DFT results

With SCAN, we obtain for α-tellurium(IV) oxide a mean atomic volume of 14.8 Å³/atom. Measurements on TeO2 (P41212) find a volume of 14.66 Å³/atom (diffraction).

With HSEsol, we obtain for Rh (Fm-3m) a mean atomic volume of 13.2 Å³/atom. Experimentally, it has a volume of 13.75 Å³/atom (diffraction).

Calculations on alpha-beryllium monoxide with AM05 yield a mean atomic volume of 6.9 Å³/atom. Experimentally, it has a volume of 6.90 Å³/atom (diffraction).

With LAK, we obtain for wurtzite-derived Zn<sub>2</sub>PN<sub>3</sub> a mean atomic volume of 10.8 Å³/atom.

Calculations on tetragonal WSi2 (I4/mmm) with PBE+D3 yield a mean atomic volume of 13.2 Å³/atom. Experimentally, WSi2 (I4/mmm) has a volume of 13.48 Å³/atom (diffraction).

Calculations on B2 HfRu (Pm-3m) with DFT-r2SCAN yield a mean atomic volume of 16.8 Å³/atom. Measurements on it find a volume of 16.90 Å³/atom (diffraction).

Calculations on C15 GdFe<sub>2</sub> with DFT-PBEsol yield a mean atomic volume of 15.0 Å³/atom.

Calculations on Na<sub>6</sub>Si<sub>3</sub>OS<sub>8</sub> (P2<sub>1</sub>/c, No. 14) with r2SCAN+rVV10 yield a mean atomic volume of 21.4 Å³/atom.

With DFT-HSE06, we obtain for Sc<sub>5</sub>Ga<sub>3</sub> (P6<sub>3</sub>/mcm, No. 193) a mean atomic volume of 21.1 Å³/atom.

Calculations on lanthanum(III) phosphate (LaPO<sub>4</sub>) (P2<sub>1</sub>/c, No. 14) with HSE06+D3 yield a mean atomic volume of 12.5 Å³/atom. Measurements on it find a volume of 12.66 Å³/atom (diffraction).

Calculations on Tl<sub>4</sub>Nb<sub>2</sub>S<sub>11</sub> (P-1, No. 2) with r2SCAN+rVV10 yield a mean atomic volume of 25.4 Å³/atom. In experiments on it, the volume is 25.44 Å³/atom (diffraction).

Calculations on rock-salt NaCl (Fm-3m, No. 225) with DFT-r2SCAN yield a mean atomic volume of 22.0 Å³/atom. Experimentally, it has a volume of 21.99 Å³/atom (293 K, diffraction).

Calculations on cerium hexaboride (CeB<sub>6</sub>) (Pm-3m, No. 221) with r2SCAN+D3 yield a mean atomic volume of 9.9 Å³/atom. Experiment gives it a volume of 10.11 Å³/atom (100 K, diffraction).

With optB88-vdW, we obtain for Cs<sub>3</sub>Nb<sub>2</sub>AsSe<sub>11</sub> (Cc, No. 9) a mean atomic volume of 31.6 Å³/atom. In experiments on Cs3Nb2AsSe11 (Cc), the volume is 31.08 Å³/atom (diffraction).

Calculations on otavite (cadmium(II) carbonate) (R-3c, No. 167) with rev-vdW-DF2 yield a mean atomic volume of 11.6 Å³/atom. Experiment gives CdCO3 (R-3c) a volume of 11.39 Å³/atom (diffraction).

With MS2, we obtain for galena (lead monosulfide) a mean atomic volume of 26.2 Å³/atom. In the lab, PbS (Fm-3m) shows a volume of 25.91 Å³/atom (150 K, diffraction).